| crystal | symmetry | method | remark | highest zone-center phonon frequency [cm⁻¹] | measured |
|---|---|---|---|---|---|
| AgAsRb₂S₄ | P1̄ | r2SCAN+rVV10 | without LO-TO splitting | 427 | - |
| Cs₂UO₂Br₄ (cesium uranyl bromide) | P2₁/c | r2SCAN+rVV10 | without LO-TO splitting | 916 | - |
| ScNbS₄ (scandium niobium sulfide) | C2/m | r2SCAN+rVV10 | has imaginary modes; without LO-TO splitting | 357 | - |
| Sr2CrPaS6 | P21/c | r2SCAN | without LO-TO splitting | 394 | - |
| AlGeSe | R3̄m | r2SCAN+rVV10 | without LO-TO splitting | 417 | - |
| GdInO3 | P63cm | r2SCAN | without LO-TO splitting | 634 | highest zone-centre phonon = 607 cm⁻¹ (powder, Raman scattering) |
| tetragonal zirconium oxysulfide | - | r2SCAN | without LO-TO splitting | 571 | - |
| clinopyroxene Ge₂NaO₆Sc | - | r2SCAN | without LO-TO splitting | 911 | - |
| SrZnNiF₆ (strontium zinc nickel fluoride) | P3̄1c | r2SCAN+U | without LO-TO splitting | 477 | - |
| ordered Rb₀.₅K₀.₅NaS | P4mm | r2SCAN+rVV10 | without LO-TO splitting | 239 | - |
| C₁₂H₆MnN₂O₄ | C2/c | r2SCAN+rVV10 | without LO-TO splitting | 3209 | - |
| SrPdTeO6 | P312 | r2SCAN | without LO-TO splitting | 677 | - |
| Bi4CrS7 | C2/m | r2SCAN | has imaginary modes; without LO-TO splitting | 319 | - |
| C4H8Cl2CoO2 | C2/c | r2SCAN+rVV10 | without LO-TO splitting | 3129 | - |
| Sr5CaTe6 | C2/m | r2SCAN+rVV10 | without LO-TO splitting | 169 | - |
| NaSbF₆ (sodium hexafluoroantimonate) | Fm3̄m | r2SCAN | has imaginary modes; without LO-TO splitting | 654 | - |